NbN (I41md); SevenNet-l3i5 (machine-learned potential); stiffness matrix element C44: 109.3 GPa; VRH Poisson's ratio: 0.274; longitudinal sound speed in the polycrystalline material: 7.527 km s⁻¹; polycrystalline transverse sound velocity: 4.201 km s⁻¹; elastic Debye temperature θ<sub>D</sub>: 624.7 K; vs experiment: NbN (hexagonal epsilon-NbN, P63/mmc): Poisson's ratio 0.272 (ceramic, 300 K, ultrasonic interferometry), longitudinal speed of sound 8.77 km/s (ceramic, 300 K, ultrasonic interferometry), transverse speed of sound 4.91 km/s (ceramic, 300 K, ultrasonic interferometry), Debye temperature 738 K (ceramic, 300 K, from elastic constants, ultrasonic interferometry)
Mo<sub>3</sub>S<sub>4</sub>Se<sub>2</sub> (Cm); PET-MAD-S 1.6+D3(BJ) (machine-learned potential); B<sub>0</sub>: 46 GPa
UGe3 (Pm-3m); HISS; density of states within about 0.2 eV of the Fermi energy: 0.614 states/eV per atom; ⟨v<sub>F</sub>⟩: 4.963 10⁵ m/s
ordered Sn<sub>0.2</sub>Ge<sub>0.8</sub>S (Immm); PET-MAD-S 1.6 (machine-learned potential); lowest optical phonon frequency at Γ (imaginary shown as negative): -153.1 1/cm
ZnCo<sub>2</sub>Lu<sub>3</sub> (P4/mmm); BEEF-vdW; density of states within about 0.2 eV of the Fermi energy: 0.568 states/eV per atom; spin polarisation near the Fermi level: 4.30 %; largest atomic spin magnetic moment: 0.718 μB
Ni<sub>6</sub>PdCo<sub>2</sub> (C2/m); EAM (force field); lowest optical phonon frequency at Γ (imaginary shown as negative): 103.5 1/cm
Mn3B4 (Immm), +2% biaxial strain in the (010) plane; PBEsol; density of states within about 0.2 eV of the Fermi energy: 0.628 states/eV per atom; spin polarisation near the Fermi level: 19.49 %; largest atomic spin magnetic moment: 1.800 μB; E<sub>strain</sub>: 9.215 meV/atom; direction-averaged in-plane stress σ<sub>ip</sub> (positive for tension): 9.598 GPa; vs experiment: unstrained Mn3B4 (Immm): ordered moment 0.44 μB (powder, for Mn, Mn at 4(g) site, neutron diffraction)
C10H10F2CdN6O2 (P-1); vdW-DF2 (remark: doubtful); electron effective mass m*: 3.45 mₑ
Ta2ReS6 (Cm); vdW-DF-C09; cell volume per atom: 17.7 Å3/atom
BiBa<sub>2</sub>KO<sub>5</sub> (Immm); LAK (remark: doubtful); directionally averaged hole effective mass (harmonic mean): 1.920 mₑ
Zr<sub>2</sub>TiS<sub>5</sub>Se (Cm), -2.25% biaxial strain in the (001) plane, other dimensions held; rev-vdW-DF2; median optical excitation energy: 2.230 eV; E<sub>strain</sub>: 7.906 meV/atom; direction-averaged in-plane stress σ<sub>ip</sub> (positive for tension): -2.561 GPa
CdNi<sub>8</sub> (I4/mmm); r2SCAN; density ρ: 9.386 g/cm3; average nearest-neighbor distance ⟨d<sub>NN</sub>⟩: 2.421 Å; a-axis lattice constant: 7.613 Å; unit cell dimension c: 3.553 Å; avg. NN distance at the Cd site (12 neighbors): 2.600 Å
NbWZrC<sub>3</sub> (P3m1); HSE06; computed band gap: 0.00 eV
WPt4S7Se3 (P3m1); rev-vdW-DF2; computed band gap: 0.00 eV
VNb<sub>3</sub>Se<sub>8</sub> (P-6m2); r2SCAN+D3(BJ); computed band gap: 0.00 eV
ZrOs2Sn (Fm-3m); MS-B86bl (remark: doubtful); electron effective mass m*: 0.57 mₑ